Simulation summary

r2SCAN run on CuGeF6 (P-1) finished: volume = 12 Å³ per atom
r²SCANh run on double perovskite Sr2AlNbO6 finished: volume = 12 Å³ per atom
r2SCAN run on ScPdCu4 (F-43m) finished: volume = 13 Å³ per atom
r²SCAN+D4 run on V2O5 (C2/m) finished: volume = 12 Å³ per atom; vs expt.: volume = 12.42 Å³/atom (diffraction)
HSE06+D3 run on Ca2SBr2 (P-3m1) finished: volume = 27 Å³ per atom
r²SCAN+rVV10 run on Dy2Se2S (Pnma) finished: volume = 23 Å³ per atom
HSE06 run on alpha-LiGaO2 (R-3m) finished: volume = 9 Å³ per atom; vs expt.: LiGaO2 (Pna21): volume = 10.75 Å³/atom (diffraction)
r²SCANh run on TiMoN2 (Pmmn) finished: volume = 10 Å³ per atom
r²SCAN+rVV10 run on SrS3 (Aea2) finished: volume = 25 Å³ per atom
HSE06 run on Zn2GeS4 (I-42m) finished: volume = 22 Å³ per atom
r2SCAN run on Sc2InSn3 (I41/amd) finished: volume = 23 Å³ per atom
r2SCAN run on Pt2NiGe (Fmmm) finished: volume = 14 Å³ per atom
r2SCAN run on BaCuAs (P63/mmc) finished: volume = 25 Å³ per atom
r2SCAN run on BiAl(BO3)2 (C2) finished: volume = 13 Å³ per atom
r²SCAN+U run on SrMnO2I (Cmcm) finished: volume = 22 Å³ per atom
optB86b-vdW run on 1T-ZrS2 (P-3m1) finished: volume = 22 Å³ per atom